CdZn₄Se₃Te₂ (space group No. 5) by SevenNet-0 (machine-learned potential) -> volume 27.1 Å³ per atom
W₂VSnS₈ (space group No. 44) by r2SCAN+D3(BJ) -> volume 19.0 Å³ per atom
Na₂Li₂ZrS₃O (space group No. 8) by MACE-MPA-0+D3(BJ) (machine-learned potential) -> volume 17.1 Å³ per atom
CdIrRhAl (space group F-43m) by r²SCAN -> volume 15.0 Å³ per atom
open-framework elemental silicon (Si24) by PBEsol -> volume 21.6 Å³ per atom [expt.: Si (Fd-3m): volume = 20.02 Å³/atom (diffraction)]
SrCa₇Ni₄ (space group No. 1) by PET-OMat-S (machine-learned potential) -> volume 29.4 Å³ per atom
Pt₄Pd₄Zn (space group No. 139) by PET-OMat-S (machine-learned potential) -> volume 15.3 Å³ per atom
Ra₂TeH₂ (space group No. 139) by PBEsol -> volume 28.0 Å³ per atom
Sc4IrAu2In (space group C2/m) by SevenNet-l3i5 (machine-learned potential) -> volume 19.9 Å³ per atom
CaNiCN (space group P4/nmm) by r²SCAN -> volume 11.0 Å³ per atom
Ta₄Se₇S (space group No. 8) by HSE06+D3(BJ) -> volume 20.1 Å³ per atom
Mg₄MnSTe₄ (space group No. 82) by PET-OMat-S+D3(BJ) (machine-learned potential) -> volume 30.0 Å³ per atom